At the GGA-PBE level, HgZn3S4 (P3m1) (+1.5% biaxial strain in the (0001) plane, other dimensions held) (remark: doubtful) shows an ε(0) of 12.6. According to GGA-PBEsol, hexagonal Mg₁₀LiPb (P6̄2m) has a density of states within about 0.4 eV of the Fermi energy of 0.372 states/eV per atom. At the PBE+D2 level, α-magnesium chloride (R3̄m) (+1.2% biaxial strain parallel to (0001)) (remark: without LO-TO splitting) shows a maximum zone-center phonon frequency (no LO-TO splitting) of 330 cm-1. According to PBE+U, Na8Li6Fe2O9 (P1) has a total magnetic moment per atom of 0.32 μB/atom. According to GGA-PBEsol, L10 NiFe (P4/mmm) has a density of states within about 0.2 eV of the Fermi energy of 0.626 states/eV per atom, an average electron speed at the Fermi level of 4.631 10⁵ m/s, a spin polarisation near the Fermi level of -31.06 %, a shear modulus (VRH average) of 104.7 GPa, an aggregate Young's modulus Y (VRH) of 268.6 GPa and an elastic modulus C11 of 385.3 GPa. According to GGA-PBE, monoclinic HfNbN₂ (C2/m) has a lattice parameter a of 12.24 Å, a unit-cell edge length b of 3.066 Å, a c-axis length of 5.321 Å, a calculated density of 11.05 g/cc, a mean nearest-neighbour distance of 2.231 Å and an angle between the a and c axes of the conventional cell of 115.7 degrees. At the SevenNet-l3i5 (machine-learned potential) level, hexagonal Ni₆BSi₂ (P6̄2m) shows a cell volume per atom of 10.3 Å³ per atom. In experiments on it, the volume is 10.38 Å³/atom (diffraction). At the rigid-ion Morse (force field) level, tetragonal Mg₄MnO₅ (I4/mmm) shows a shear modulus (VRH average) of 94.93 GPa, an aggregate Young's modulus Y (VRH) of 237.4 GPa, an elastic modulus C11 of 285.9 GPa, an elastic modulus C12 of 90.79 GPa, an elastic modulus C13 of 97.48 GPa and an elastic modulus C33 of 282.5 GPa. According to HSE06@PBE, hexagonal Ga₃PAs₂ (P6₃mc) (+1.6% biaxial strain parallel to (101̄0)) has a theoretical minimum direct band gap of 1.310 eV. According to PBE+D3(BJ), anti-K2NiF4-type Ca₄Bi₂O (+3% axial strain along [001] at fixed cross-section) has a theoretical minimum direct band gap of 1.074 eV. According to MACE-MPA-0 (machine-learned potential), orthorhombic FeCo₂Ni (Cmmm) (-1% biaxial strain parallel to (001)) has a total energy per atom referenced to zero strain of 2.308 meV per atom and an avg. in-plane stress (+ = tension) of -3.361 GPa. At the DFT-LDA level, trigonal ordered Sc₀.₅In₀.₂₅Al₀.₂₅N (P3m1) shows a harmonic mean of the directional hole effective masses of 0.664 m_e. At the GGA-PBEsol level, hexagonal MoC₂ (P6₂22) shows a softest optical mode frequency at q = 0 (negative if unstable) of -458.9 cm-1. At the MACE-MPA-0 (machine-learned potential) level, tetragonal Rb₂NaSbI₆ (P4/mmm) shows a cell volume per atom of 47.2 Å³ per atom. At the SevenNet-l3i5 (machine-learned potential) level, cubic Na₂KCrF₆ (Fm3̄m) shows a cell volume per atom of 17.0 Å³ per atom. According to r2SCAN meta-GGA, orthorhombic ordered TiSi₀.₅Ge₁.₅ (C222) has a formation energy of -0.42 eV per atom. At the r2SCAN meta-GGA level, monoclinic AuAg₂Cu₂In₇ (P2) (-2% biaxial strain parallel to (001)) shows a maximum distance from Au to its first-shell neighbors of 3.690 Å. At the GGA-PBE level, a 2D form of gallium selenide shows an ionization energy of 5.58 eV. At the GGA-PBE level, C15 HfCo2 (Fd-3m) (+2% uniaxial strain along [001]) shows a cell volume per atom of 13.7 Å³ per atom. Measurements on unstrained HfCo2 (Fd-3m) find a volume of 13.68 Å³/atom (diffraction). At the optB88-vdW level, tetragonal Sr₃Fe₂O₅Br₂ (I4/mmm) (+0.5% biaxial strain parallel to (001)) (remark: not the ground state) shows a density of states within about 0.4 eV of the Fermi energy of 0.337 states/eV per atom, a spin polarisation near the Fermi level of -24.87 % and a largest atomic spin magnetic moment of 3.303 μB. In experiments on unstrained Sr3Fe2O5Br2 (I4/mmm), the ordered moment is 4.08 μB (for Fe, 4 K, neutron powder diffraction). At the GGA-PBE level, a 2D form of cadmium chloride (under an in-plane biaxial strain of +0.8%) shows a softest optical mode frequency at q = 0 (negative if unstable) of 117.8 cm-1. At the GGA-PBEsol level, orthorhombic VOTe (Pmn2₁) (fixed TaOTe cell) shows a density of states within about 0.2 eV of the Fermi energy of 0.604 states/eV per atom, a spin polarisation near the Fermi level of 70.36 % and a largest atomic spin magnetic moment of 1.232 μB. According to MACE-MPA-0 (machine-learned potential), orthorhombic ordered Ga₀.₂Al₀.₈P (Imm2) has a softest optical mode frequency at q = 0 (negative if unstable) of 88.55 cm-1. According to GGA-PBE, rhombohedral ordered Ge₀.₇₅Sn₀.₂₅ (R3m) has a formation energy of 0.04 eV per atom.